IrRh [Pmmn, No. 59]
functional: r2SCAN+rVV10
remark: doubtful
avg. Fermi velocity vF: 4.950 10⁵ m/s

GeS (germanium monosulfide) [P3m1, No. 156]
functional: r2SCAN+rVV10
V/N: 24 Å³/atom
experiment: GeS (Pnma): volume 20.48 Å³/atom (diffraction)

Mn2B2Si [Cmmm, No. 65], (001) plane strained biaxially by -0.8%
functional: SCAN+rVV10
V/N: 8 Å³/atom

LaRu2P2 [I4/mmm]
functional: DFT-r2SCAN
lowest zone-centre optic mode frequency (negative when imaginary): 88.47 cm⁻¹

FrKBr2 [R-3m]
functional: vdW-DF2
calculated minimum direct band gap: 3.508 eV

Ti2RuZn [P4/mmm, No. 123]
functional: MS1
V/N: 15 Å³/atom

monoclinic gallium sesquisulfide [Cc, No. 9]
functional: DFT-r2SCAN
avg. distance from Ga to its 4 NNs: 2.293 Å

ScNbCr4 [F-43m, No. 216]
functional: DFT-r2SCAN
V/N: 14 Å³/atom

NbRuCu4 [F-43m, No. 216]
functional: DFT-r2SCAN
ΔEf: 0.0 eV atom⁻¹

LiAgGa2Te4 [I-4, No. 82], under uniaxial strain of +1.2% in the [110] direction
functional: DFT-HSE06
lowest zone-centre optic mode frequency (negative when imaginary): 40.45 cm⁻¹

MgNi4Sb [F-43m, No. 216]
functional: DFT-PBEsol
V/N: 13 Å³/atom

InGaSSe2 [Cc, No. 9]
functional: r2SCAN+D4
remark: doubtful: it includes the strain energy of another functional's geometry
ΔEf: -0.7 eV atom⁻¹

C2F6O3 [P-1], at 3 GPa
functional: r2SCAN+D3(BJ)
calculated minimum direct band gap: 5.553 eV

Cs2TiF4Cl2 [C2/m, No. 12], (001) plane strained biaxially by +1.6%
functional: DSH
calculated band gap Eg: 8.2 eV

Kr (krypton) [Pm-3n, No. 223]
functional: HSE06+BSE
Eb (lowest direct exciton): 2.038 eV
lowest optically allowed excitonic transition energy: 6.409 eV
index of refraction n at a wavelength of 589 nm accounting for electron-hole attraction: 1.435
experiment: Kr (solid, Fm-3m): exciton binding energy 1.5 eV (single crystal, n=1 Frenkel exciton), refractive index 1.346 (at 546.1 nm, solid at the triple point)

YSn3Sb4 [Pm-3m, No. 221]
functional: DFT-r2SCAN
ΔEf: -0.2 eV atom⁻¹